C10H7NS (P-1): calculated and measured properties

Volume. Calculations give 10.74 Å³/atom with r2SCAN+rVV10. Measurements give 11.19 Å³/atom (100 K, diffraction).